Simulation summary

We ran DD-RSH-CAM on RhAl3S6 (R-3) (under uniaxial strain of +0.8% in the [0001] direction) and found that its theoretical smallest direct gap is 2.330 eV.
We ran r2SCAN on Y2TaNbSi2 (P-4m2) and found that its unit-cell edge length a is 4.010 Å, its lattice parameter c is 7.740 Å, its volumetric mass density is 6.775 g/cm³ and its mean nearest-neighbor separation is 2.806 Å.
When PdNi2In (P4/mmm) is calculated with MACE-MPA-0 (machine-learned potential), the G_Hill is 58.25 GPa, the aggregate Young's modulus Y (VRH) is 153.4 GPa, the c11 is 190.5 GPa, the c12 is 118.3 GPa, the c13 is 114.9 GPa and the c33 is 177.8 GPa.
When SnPbGe2 (P3m1) is calculated with rev-vdW-DF2, the average volume per atom is 32.2 Å³/atom.
We ran LDA on CuZnGaSe3 (Cm) and found that its minimum optical phonon frequency ω_min at the Γ point (imaginary modes negative) is 59.87 1/cm.
When Na2YScTe4 (P2/m) is calculated with PBEsol, the shear sound speed (polycrystalline) is 2.035 km s⁻¹ and the Debye temperature from elastic constants is 218.0 K.
When BaCu2GeSe4 (I222) ((001) in-plane biaxial strain of -1.5%) is calculated with HSE06, the average volume per atom is 25.9 Å³/atom.
When NaBaSb (F-43m) is calculated with PBEsol, the E_form is -0.79 eV/atom.
When SiO2 (P6322) (under uniaxial strain of +1.6% in the [0001] direction) is calculated with AM05, the theoretical smallest direct gap is 5.901 eV. As measured, unstrained SiO2 (P42/mnm) has an optical gap of 8.75 eV (single crystal, 290 K, optical absorption threshold).
When TiHf2NbC4 (Pmm2) is calculated with optPBE-vdW, the E_form is -0.94 eV/atom.
When CsAgTe (P4/nmm) is calculated with r2SCAN (remark: without LO-TO splitting), the highest-frequency Γ mode without LO–TO splitting is 103 1/cm.
We ran r2SCAN on rutile-type IrO2 (under uniaxial strain of -3% in the [001] direction) and found that its e-ph resistivity at 300 K (I ∥ ab) is 7.514 μΩ-cm, its phonon resistivity ρ_ph parallel to c at T = 300 K is 14.35 μΩ-cm, its electron-phonon coupling constant λ is 0.176 and its conduction-electron mean free path at 300 K is 14.51 nm. Experimentally, unstrained IrO2 (rutile, P42/mnm) has a resistivity of 28 μΩ cm (single crystal, in the basal plane, 300 K, resistivity) and a resistivity of 49 μΩ cm (single crystal, along c, 300 K, resistivity).